First-principles data

formula & symmetry & case & functional & remark & result & experiment \\
\hline
ordered Mg$_{0.6}$Zn$_{0.4}$S$_{0.8}$Te$_{0.2}$ & P1 & - & GGA-PBEsol & - & bulk modulus K 59 GPa & - \\
BaSrPtO$_3$ & C2/m & - & MACE-MPA-0 (machine-learned potential) & - & isotropic shear modulus μ (Hill approximation) 42.09 GPa; VRH Young's modulus 109.2 GPa; VRH Poisson's ratio 0.297; polycrystalline longitudinal elastic wave velocity v$_l$ 4.368 km/s; v$_t$ (polycrystal) 2.345 km/s; Debye temperature (elastic) 303.7 K & - \\
AlBF$_4$ & I$\bar{4}$2m & on the lattice of GaBF4 & HSE & - & average nearest-neighbor distance ⟨d$_{NN}$⟩ 1.627 angstrom; mean distance between the aluminum site and the 8 closest atoms 2.805 angstrom & - \\
SrNiSeO$_6$ & P312 & - & r²SCAN & - & hole conductivity effective mass (directional harmonic mean) 2.795 mₑ & - \\
ordered Sn$_{0.25}$Ge$_{0.5}$Si$_{0.25}$O$_2$ & Immm & - & HSE06+BSE & - & 589 nm refractive index with excitonic contributions included 1.950 & - \\
hexagonal close-packed lutetium & - & +3% biaxial strain in the (11-20) plane & SG4 & - & mean atomic volume 29.4 Å^3/atom & unstrained Lu (P63/mmc): volume 29.69 Å³/atom (diffraction) \\
Ti$_2$VMoC$_4$ & R3m & - & r²SCAN & - & formation energy from the elements -0.67 eV per atom & - \\
InGa$_2$NSb$_2$ & Cm & - & PET-MAD-S 1.6 (machine-learned potential) & without LO-TO splitting & top zone-centre optical mode 558 1/cm & - \\